γ′-tetracobalt nitride
functional: DFT-LDA
density of states at the Fermi level: 1.552 states/eV per atom
spin polarisation near the Fermi level: -79.39 %
maximum local spin moment: 1.845 μB
measured: Co4N (Pm-3m): ordered moment = 1.48 μB (film, for Co, 300 K, XMCD)

Cu (Fm-3m)
functional: PW91
density of states at the Fermi level: 0.296 states/eV per atom
avg. Fermi velocity v_F: 11.03 10⁵ m/s

Pd3PtGe2Ga2 (Pm)
functional: GGA-PBEsol
density of states at the Fermi level: 0.260 states/eV per atom

Ta₂MoGa (Fm3̄m)
functional: r2SCAN+SOC
remark: doubtful
density of states at the Fermi level: 1.085 states/eV per atom

Ta₂NbN₃ (P6̄2m), under 8 GPa pressure
functional: RPBE
density of states at the Fermi level: 0.118 states/eV per atom

NbMoS₄ (P6̄m2), under 0.5 GPa pressure
functional: rev-vdW-DF2
density of states at the Fermi level: 0.438 states/eV per atom

δ′-dititanium nitride (I4₁/amd), biaxially strained by +3% in the (001) plane
functional: LDA (VWN)
density of states at the Fermi level: 0.512 states/eV per atom

ordered W₀.₅Mo₀.₅ (Cmmm), biaxially strained by +2% in the (100) plane
functional: GGA-PBE
density of states at the Fermi level: 0.526 states/eV per atom
avg. Fermi velocity v_F: 7.509 10⁵ m/s
E_strain: 21.68 meV per atom
avg. in-plane stress (+ = tension): 10.51 GPa